First-principles data

| Crystal | Space group | Case | Theory | Remark | Result | experimental value |
|---|---|---|---|---|---|---|
| LaNi$_{4}$Zn | No. 65 | - | r2SCAN | - | density of electronic states g(E) within roughly 0.2 eV on either side of the Fermi level 0.625 states/eV per atom | - |
| Ge$_{8}$SiC | No. 44 | (001)-plane biaxial strain: -2.4% | vdW-DF-C09 | - | density of electronic states g(E) within roughly 0.2 eV on either side of the Fermi level 0.098 states/eV per atom; energy difference ΔE with respect to the unstrained lattice 10.45 meV/atom; average in-plane stress (tensile positive) -3.531 GPa | - |
| SnPbSi | P-3m1 | - | WC | - | density of electronic states g(E) within roughly 0.2 eV on either side of the Fermi level 0.246 states/eV per atom | - |
| rocksalt TaC | No. 225 | under uniaxial strain of +4.5% in the [110] direction, other dimensions fixed | LDA | - | density of electronic states g(E) within roughly 0.2 eV on either side of the Fermi level 0.324 states/eV per atom; average Fermi velocity 9.152 10⁵ m/s; direction-averaged ω$_{p}$ 8.037 eV; orientation-averaged ρλ product 7.147 10⁻¹⁶ Ω m²; energy difference ΔE with respect to the unstrained lattice 39.20 meV/atom; uniaxial tensile stress (negative in compression) 24.92 GPa | unstrained TaC (Fm-3m): plasma energy = 7.9 eV (fit to optical phase data) |
| Ti$_{3}$Al$_{5}$ | No. 65 | - | HSE06 | - | density of electronic states g(E) within roughly 0.2 eV on either side of the Fermi level 0.482 states/eV per atom | - |
| Ga$_{4}$NP$_{2}$Sb | No. 156 | -2% uniaxial deformation along [1$\bar{1}$00] | vdW-DF2 | - | density of electronic states g(E) within roughly 0.2 eV on either side of the Fermi level 0.122 states/eV per atom | - |
| ScNb$_{2}$Si | No. 123 | fixed ScNb$_{2}$Al cell | r2SCAN | - | density of electronic states g(E) within roughly 0.2 eV on either side of the Fermi level 0.810 states/eV per atom; direction-averaged ω$_{p}$ 4.374 eV; bare in-plane plasma frequency ω$_{p}$,ab 4.588 eV; Drude plasma energy ħω_p along the c axis 3.913 eV; orientation-averaged ρλ product 11.15 10⁻¹⁶ Ω m²; ρ$_{0λ}$ within the basal plane 10.11 10⁻¹⁶ Ω m² | - |
| NbPd$_{2}$Al | No. 123 | 4 GPa | LDA | - | density of electronic states g(E) within roughly 0.2 eV on either side of the Fermi level 0.582 states/eV per atom; average Fermi velocity 4.765 10⁵ m/s | - |
| NbO | Pm-3m | at 2.5 GPa | BEEF-vdW | - | density of electronic states g(E) within roughly 0.2 eV on either side of the Fermi level 0.389 states/eV per atom | - |
| HfZrCSb | No. 187 | - | r2SCAN-L | - | density of electronic states g(E) within roughly 0.2 eV on either side of the Fermi level 0.489 states/eV per atom | - |
| Ti$_{2}$AlN | No. 194 | - | HSEsol | - | density of electronic states g(E) within roughly 0.2 eV on either side of the Fermi level 0.356 states/eV per atom | - |
| NbMoSSe$_{3}$ | No. 156 | - | r2SCAN+D3(BJ) | - | density of electronic states g(E) within roughly 0.2 eV on either side of the Fermi level 0.495 states/eV per atom | - |
| Y$_{3}$Ru$_{2}$Pt | No. 123 | fixed Y$_{3}$Ru$_{2}$Ni cell | LDA | - | density of electronic states g(E) within roughly 0.2 eV on either side of the Fermi level 0.364 states/eV per atom | - |
| PdAgAl$_{2}$ | No. 123 | - | SCAN | - | density of electronic states g(E) within roughly 0.2 eV on either side of the Fermi level 0.205 states/eV per atom; average Fermi velocity 12.05 10⁵ m/s | - |
| SnPbGe$_{2}$ | No. 26 | - | r2SCAN | - | density of electronic states g(E) within roughly 0.2 eV on either side of the Fermi level 0.065 states/eV per atom | - |
| AuSn$_{2}$In | No. 123 | - | LDA | - | density of electronic states g(E) within roughly 0.2 eV on either side of the Fermi level 0.400 states/eV per atom | - |
| rock-salt ScS | Fm-3m | -2.25% uniaxial strain along [001], other dimensions held | rev-vdW-DF2 | - | density of electronic states g(E) within roughly 0.2 eV on either side of the Fermi level 0.500 states/eV per atom; average Fermi velocity 7.549 10⁵ m/s; energy difference ΔE with respect to the unstrained lattice 8.139 meV/atom; uniaxial tensile stress (negative in compression) -7.039 GPa | - |
| Ta$_{2}$AuAl | No. 123 | - | rVV10 | - | density of electronic states g(E) within roughly 0.2 eV on either side of the Fermi level 0.542 states/eV per atom; average Fermi velocity 4.074 10⁵ m/s | - |
| Ta$_{3}$Mo | No. 71 | - | PBEsol | - | density of electronic states g(E) within roughly 0.2 eV on either side of the Fermi level 0.926 states/eV per atom; average Fermi velocity 4.933 10⁵ m/s; direction-averaged ω$_{p}$ 6.843 eV; orientation-averaged ρλ product 6.489 10⁻¹⁶ Ω m² | - |
| NiPt | No. 166 | - | PBEsol+SOC | - | density of electronic states g(E) within roughly 0.2 eV on either side of the Fermi level 1.532 states/eV per atom; max. atomic spin moment m$_{s}$ 0.737 μB; magnitude of the largest atomic orbital magnetic moment 0.068 μB | Ni0.5Pt0.5 (alloy, Fm-3m): ordered moment = 0.28 μB (for Ni, magnetic diffuse neutron scattering) |
| PdCo$_{8}$ | No. 139 | (001)-plane biaxial strain: +3% | HSEsol | doubtful: the cells may be in different spin or electronic states, so their differences needn't come from the stated change | density of electronic states g(E) within roughly 0.2 eV on either side of the Fermi level 0.256 states/eV per atom; DOS spin polarization near E$_{F}$ -29.76 %; max. atomic spin moment m$_{s}$ 2.168 μB; energy difference ΔE with respect to the unstrained lattice -7.390 meV/atom; average in-plane stress (tensile positive) -0.162 GPa | - |
| TaWSi$_{2}$ | No. 38 | - | LDA | - | density of electronic states g(E) within roughly 0.2 eV on either side of the Fermi level 0.564 states/eV per atom; average Fermi velocity 3.555 10⁵ m/s | - |
| BaCaIrAgN | No. 74 | (001)-plane biaxial strain: +0.5% | BEEF-vdW | - | density of electronic states g(E) within roughly 0.2 eV on either side of the Fermi level 0.442 states/eV per atom; energy difference ΔE with respect to the unstrained lattice 0.635 meV/atom; average in-plane stress (tensile positive) 0.870 GPa | - |
| Zr3VC4 | Cmmm | on the lattice of Zr3TaC4 | BLYP | - | density of electronic states g(E) within roughly 0.2 eV on either side of the Fermi level 0.418 states/eV per atom | - |
| BaMgPd$_{2}$Al$_{2}$ | No. 164 | - | r2SCAN-L | - | density of electronic states g(E) within roughly 0.2 eV on either side of the Fermi level 0.581 states/eV per atom | - |
| Nb2MoRu | Fm-3m | - | vdW-DF3-opt1 | - | density of electronic states g(E) within roughly 0.2 eV on either side of the Fermi level 0.567 states/eV per atom; average Fermi velocity 3.613 10⁵ m/s | - |
| AuCd$_{5}$ | No. 189 | fixed AuAg$_{5}$ cell | HISS | - | density of electronic states g(E) within roughly 0.2 eV on either side of the Fermi level 0.182 states/eV per atom | - |
| VWCN | No. 156 | +0.8% uniaxial deformation along [11$\bar{2}$0] | r2SCAN+SOC | - | density of electronic states g(E) within roughly 0.2 eV on either side of the Fermi level 0.181 states/eV per atom; average Fermi velocity 2.677 10⁵ m/s; energy difference ΔE with respect to the unstrained lattice 1.139 meV/atom; uniaxial tensile stress (negative in compression) 4.716 GPa | - |
| DyMn$_{2}$Si$_{2}$ | No. 139 | - | LDA+U | doubtful: the cell isn't fully relaxed | density of electronic states g(E) within roughly 0.2 eV on either side of the Fermi level 1.603 states/eV per atom; DOS spin polarization near E$_{F}$ -56.62 %; max. atomic spin moment m$_{s}$ 4.461 μB | - |
| BeMn$_{2}$O$_{3}$ | No. 44 | fixed BeZn$_{2}$O$_{3}$ cell | PBEsol | - | density of electronic states g(E) within roughly 0.2 eV on either side of the Fermi level 0.326 states/eV per atom; DOS spin polarization near E$_{F}$ 38.30 %; max. atomic spin moment m$_{s}$ 3.929 μB | - |
| TiZnGa | No. 187 | - | PBEsol | - | density of electronic states g(E) within roughly 0.2 eV on either side of the Fermi level 0.427 states/eV per atom; average Fermi velocity 3.528 10⁵ m/s; Voigt–Reuss–Hill shear modulus 86.56 GPa; Hill Young's modulus E$_{H}$ 210.9 GPa; C$_{11}$ 246.0 GPa; C$_{12}$ 82.97 GPa | - |
| Ba$_{2}$CuAu | No. 194 | - | LDA | - | density of electronic states g(E) within roughly 0.2 eV on either side of the Fermi level 0.642 states/eV per atom | - |